Computed values

compound & symmetry & system & experiment & method & result \\
\hline
hexagonal molybdenum ditelluride & - & +2% biaxial strain in the (0001) plane & unstrained MoTe2 (2H, P63/mmc): a = 3.519, c = 13.964 Å (slightly Te-deficient, MoTe2-x with x 0.01-0.1); unstrained MoTe2 (hexagonal, P63/mmc): density 7.7 g/cm³ (298 K) & rev-vdW-DF2 & a-axis length 3.605 Å; length of lattice vector c 13.92 Å; density ρ 7.446 g/cm^3; nearest-neighbor distance averaged over all atoms 2.745 Å; smallest first-neighbour distance of molybdenum 2.745 Å; longest Mo bond length in the first coordination shell 2.745 Å \\
tungsten ditelluride & Pmn2$_{1}$ & -2% uniaxial strain along [010] & WTe2 (orthorhombic Td, Pmn21): a = 3.496, b = 6.282, c = 14.073 Å (earlier experimental lattice parameter, on the paper's own axes); unstrained WTe2 (orthorhombic, Pmn21): density 9.43 g/cm³ (298 K) & r2SCAN+D3(BJ) & a-axis length 3.522 Å; length of lattice vector b 6.148 Å; length of lattice vector c 14.31 Å; density ρ 9.412 g/cm^3; nearest-neighbor distance averaged over all atoms 2.739 Å; smallest first-neighbour distance of tungsten 2.711 Å \\
Cs3LuI3Br3 & R3m & at 1 GPa & - & GGA-PBEsol & a-axis length 8.891 Å; length of lattice vector c 19.80 Å; density ρ 4.390 g/cm^3; nearest-neighbor distance averaged over all atoms 3.036 Å \\
AlB$_{3}$N$_{4}$ & Pmm2 & at 1.5 GPa & - & PBE+D3(BJ) & a-axis length 2.636 Å; length of lattice vector b 6.150 Å; length of lattice vector c 4.701 Å; density ρ 2.516 g/cm^3; nearest-neighbor distance averaged over all atoms 1.498 Å; smallest first-neighbour distance of nitrogen 1.365 Å \\
Sn$_{3}$GeO$_{8}$ & C2/m & +3% biaxial strain in the (010) plane & - & GGA-PBEsol & a-axis length 9.591 Å; length of lattice vector b 6.164 Å; length of lattice vector c 4.853 Å; density ρ 6.446 g/cm^3; nearest-neighbor distance averaged over all atoms 1.986 Å; smallest first-neighbour distance of tin 2.034 Å \\
In2GaSb3 & I-4m2 & - & - & DFT-LDA & a-axis length 4.449 Å; length of lattice vector c 18.94 Å; density ρ 5.887 g/cm^3; nearest-neighbor distance averaged over all atoms 2.709 Å \\
MgZnSiO$_{4}$ & Imma & +1.6% biaxial strain in the (001) plane & - & GGA-PBEsol & a-axis length 5.719 Å; length of lattice vector b 5.851 Å; length of lattice vector c 8.368 Å; density ρ 4.312 g/cm^3; nearest-neighbor distance averaged over all atoms 1.859 Å; smallest first-neighbour distance of zinc 2.046 Å \\
SnSSe & P2/m & - & - & PBE+D3(BJ) & a-axis length 5.929 Å; length of lattice vector b 3.757 Å; length of lattice vector c 6.491 Å; density ρ 5.277 g/cm^3; nearest-neighbor distance averaged over all atoms 2.638 Å; β (conventional cell) 90.62 degrees \\